DFT results

* cubic GaNiPdSc in F-43m: r²SCAN-L (remark: doubtful: it includes the strain energy of another functional's geometry) ΔHf -0.65 eV/atom
* NaLiB2C2 in Pmm2: PET-OMAD-S (machine-learned potential) θD from elastic constants 968.5 K
* tetragonal In3AuPd4 in P4/mmm, neutral point defect Au_{Pd}, 32-atom cell, from the pure elements: r²SCAN+SOC (remark: doubtful: it includes the strain energy of another functional's geometry) defect formation energy 0.77 eV
* beta-GaSe in P6_3/mmc: HSE06+D3(BJ) computed largest Eg near the Fermi energy 1.867 eV, computed E_gap (HOMO-LUMO) 1.867 eV [lab value: band gap = 2.0 eV]
* L10 CdPd, neutral point defect v_{Cd}, 32-atom cell: r2SCAN meta-GGA electronic density of states near the Fermi level (within about 0.4 eV) 0.253 states/eV per atom
* trigonal AlWO4 in P-3m1: HSE06 hybrid DFT ΔHf -2.07 eV/atom
* tetragonal Sn5Mo in I4/mcm: r²SCAN+D3(BJ) electronic density of states near the Fermi level (within about 0.4 eV) 0.218 states/eV per atom
* tetragonal PtCuSrGe2 in I-4m2: HSE06 hybrid DFT electronic density of states near the Fermi level (within about 0.2 eV) 0.396 states/eV per atom